First-principles data

1. RbPd$_{2}$H (Fd$\bar{3}$m): r2SCAN meta-GGA average volume per atom 17.9 Å³/atom
2. CuAg$_{4}$Au$_{4}$ (I4/mmm): r2SCAN meta-GGA average volume per atom 16.8 Å³/atom
3. LaPd8Ga4 (I4/mmm): r2SCAN meta-GGA average volume per atom 16.1 Å³/atom
4. Y$_{8}$ZnGe$_{3}$Te$_{4}$ (R$\bar{3}$m): r2SCAN+rVV10 average volume per atom 27.3 Å³/atom
5. FeScTeO$_{6}$ (P4$_{2}$nm): r2SCAN+U average volume per atom 11.3 Å³/atom
6. Zn$_{5}$Al$_{7}$ (Pmm2): r2SCAN meta-GGA average volume per atom 15.4 Å³/atom
7. Tl$_{2}$HgSiF$_{6}$ (C2/m): r2SCAN meta-GGA average volume per atom 18.1 Å³/atom
8. CaSiN2 (Cmce): r2SCAN meta-GGA average volume per atom 12.6 Å³/atom [measured: CaSiN2 (Pbca): volume 12.11 Å³/atom (150 K, diffraction)]
9. SrCu$_{2}$(TeO$_{3}$)$_{2}$Cl$_{2}$ (P2$_{1}$): r2SCAN meta-GGA average volume per atom 16.7 Å³/atom
10. Ti6CuGa5 (Cmmm): r2SCAN meta-GGA average volume per atom 15.3 Å³/atom
11. Y$_{5}$Ni$_{2}$Au$_{2}$ (Cmce): r2SCAN meta-GGA average volume per atom 23.2 Å³/atom
12. Rb$_{3}$CeAc$_{3}$O$_{8}$ (R$\bar{3}$m): r2SCAN meta-GGA average volume per atom 22.0 Å³/atom
13. Hf6MnPt2 (Amm2): r2SCAN meta-GGA average volume per atom 19.2 Å³/atom
14. Zr$_{9}$O$_{2}$N$_{4}$ (P$\bar{3}$c1): r2SCAN meta-GGA average volume per atom 14.4 Å³/atom
15. Ba2Pt6AlSi (R-3m): r2SCAN meta-GGA average volume per atom 21.4 Å³/atom
16. Mg$_{14}$CoZn (Amm2): r2SCAN meta-GGA average volume per atom 20.9 Å³/atom